LaAgSnTe<sub>3</sub> [P2<sub>1</sub>/m, #11] | HSE06 | theoretical minimum direct band gap: 1.33 eV | bandgap calculated with spin–orbit coupling (SOC): 1.10 eV | theoretical lowest direct energy gap with spin–orbit effects: 1.27 eV
OsBr2F2 [Cmmm] | HSE06 | theoretical minimum direct band gap: 2.46 eV
double perovskite La<sub>2</sub>MgIrO<sub>6</sub> | HSE06 | theoretical minimum direct band gap: 1.43 eV
δ-uranium(VI) oxide | HSE06 | theoretical minimum direct band gap: 3.60 eV | bandgap calculated with spin–orbit coupling (SOC): 2.39 eV | theoretical lowest direct energy gap with spin–orbit effects: 3.09 eV; vs measured: band gap 2.17 eV (experimental value quoted from Idriss); UO3 (P21): band gap 2.17 eV (experimental value quoted from Idriss)
C<sub>13</sub>H<sub>9</sub>MnNO<sub>5</sub> [Imma, #74] | r2SCAN+rVV10 | theoretical minimum direct band gap: 1.47 eV
lutetium oxychloride (LuOCl) [R-3m, #166] | r2SCAN+rVV10 | theoretical minimum direct band gap: 5.31 eV
Na<sub>2</sub>TlSbCl<sub>6</sub> [R3, #146] | HSE06 | theoretical minimum direct band gap: 4.17 eV | bandgap calculated with spin–orbit coupling (SOC): 3.71 eV | theoretical lowest direct energy gap with spin–orbit effects: 3.75 eV
Zn<sub>4</sub>AsPI<sub>2</sub> [I-4, #82] | r2SCAN+rVV10 | theoretical minimum direct band gap: 2.10 eV | bandgap calculated with spin–orbit coupling (SOC): 1.94 eV
CsMoHP<sub>2</sub>O<sub>9</sub> [P2<sub>1</sub>/c, #14] | HSE06 | theoretical minimum direct band gap: 4.84 eV | bandgap calculated with spin–orbit coupling (SOC): 4.78 eV
AcRhH<sub>6</sub> [R-3m, #166] | r2SCAN | theoretical minimum direct band gap: 2.83 eV | bandgap calculated with spin–orbit coupling (SOC): 2.62 eV
Fr3KTe2O8 [P-3m1] | HSE06 | theoretical minimum direct band gap: 4.73 eV | bandgap calculated with spin–orbit coupling (SOC): 4.62 eV | theoretical lowest direct energy gap with spin–orbit effects: 4.62 eV
Sr<sub>2</sub>CaSnS<sub>4</sub> [P2/m, #10] | HSE06 | theoretical minimum direct band gap: 2.65 eV | bandgap calculated with spin–orbit coupling (SOC): 2.45 eV | theoretical lowest direct energy gap with spin–orbit effects: 2.62 eV